1. Fe₂MnO₅ [Pnnm]: r2SCAN+U maximum on-site magnetic moment 3.77 Bohr magnetons, net magnetization 0.35 T, energetic preference for ferromagnetism over the lowest-lying alternative ordering -178 meV per magnetic atom
2. MoCa₃N₃ [P6₃/m]: r2SCAN maximum on-site magnetic moment 0.10 Bohr magnetons, net magnetization 0.09 T, magnitude of the spin polarization at the Fermi level 52 %
3. Zn₂CuAs₂O₆ [Pbam]: r2SCAN+U maximum on-site magnetic moment 0.71 Bohr magnetons, net magnetization 0.00 T, energetic preference for ferromagnetism over the lowest-lying alternative ordering -1 meV per magnetic atom
4. W₅O₁₂F₂ [Cmmm]: r2SCAN maximum on-site magnetic moment 0.33 Bohr magnetons, net magnetization 0.00 T, magnitude of the spin polarization at the Fermi level 0.00 %, energetic preference for ferromagnetism over the lowest-lying alternative ordering -65 meV per magnetic atom
5. V₃SrO₉ [C222₁]: r2SCAN (remark: the magnetic order is undecided) maximum on-site magnetic moment 0.37 Bohr magnetons, net magnetization 0.05 T, energetic preference for ferromagnetism over the lowest-lying alternative ordering 0.0 meV per magnetic atom
6. MoNiN₂ [P6₃/mmc]: r2SCAN maximum on-site magnetic moment 1.47 Bohr magnetons, energetic preference for ferromagnetism over the lowest-lying alternative ordering -49 meV per magnetic atom
7. Zr₂ScTe₂ [I4mm]: r2SCAN+rVV10 maximum on-site magnetic moment 0.75 Bohr magnetons, net magnetization 0.00 T, magnitude of the spin polarization at the Fermi level 0.00 %, energetic preference for ferromagnetism over the lowest-lying alternative ordering -51 meV per magnetic atom
8. GaNi₈Co₇ [P4/mmm]: r2SCAN maximum on-site magnetic moment 2.02 Bohr magnetons, magnitude of the spin polarization at the Fermi level 55 %, energetic preference for ferromagnetism over the lowest-lying alternative ordering 12 meV per magnetic atom
9. NdCrS3 [P21/c]: r2SCAN (remark: 4f moments left out) maximum on-site magnetic moment 2.62 Bohr magnetons, net magnetization 0.00 T, energetic preference for ferromagnetism over the lowest-lying alternative ordering -59.2 meV per magnetic atom
10. Co2TiO6 [P21/c]: r2SCAN maximum on-site magnetic moment 0.57 Bohr magnetons, net magnetization 0.28 T, magnitude of the spin polarization at the Fermi level 100 %, energetic preference for ferromagnetism over the lowest-lying alternative ordering 5 meV per magnetic atom
11. RuVLiSi [P4/nmm]: r2SCAN maximum on-site magnetic moment 1.80 Bohr magnetons, net magnetization 0.00 T, energetic preference for ferromagnetism over the lowest-lying alternative ordering -202 meV per magnetic atom
12. Mo₂CrBa₂KO₉ [P3̄m1]: r2SCAN maximum on-site magnetic moment 2.26 Bohr magnetons, net magnetization 0.06 T, magnitude of the spin polarization at the Fermi level 100 %, energetic preference for ferromagnetism over the lowest-lying alternative ordering 194.7 meV per magnetic atom
13. WLiN₂ [P6₃/mmc]: r2SCAN (remark: the magnetic order is undecided) maximum on-site magnetic moment 0.16 Bohr magnetons, net magnetization 0.15 T, magnitude of the spin polarization at the Fermi level 51 %
14. eta-Mn3N2 [I4/mmm]: r2SCAN maximum on-site magnetic moment 3.39 Bohr magnetons, net magnetization 0.00 T, magnitude of the spin polarization at the Fermi level 0.00 %, energetic preference for ferromagnetism over the lowest-lying alternative ordering -263 meV per magnetic atom [expt.: ordered moment = 3.4 μB (for Mn, 11 K, neutron powder diffraction)]
15. Zr₄N₃ [Pm3̄m]: r2SCAN (remark: the magnetic order is undecided) maximum on-site magnetic moment 0.09 Bohr magnetons, net magnetization 0.09 T, magnitude of the spin polarization at the Fermi level 4 %, energetic preference for ferromagnetism over the lowest-lying alternative ordering 1 meV per magnetic atom
16. Ba4SrFeSb2O12 [R-3m]: r2SCAN+U maximum on-site magnetic moment 4.04 Bohr magnetons, net magnetization 0.24 T, magnitude of the spin polarization at the Fermi level 98 %, energetic preference for ferromagnetism over the lowest-lying alternative ordering 4.9 meV per magnetic atom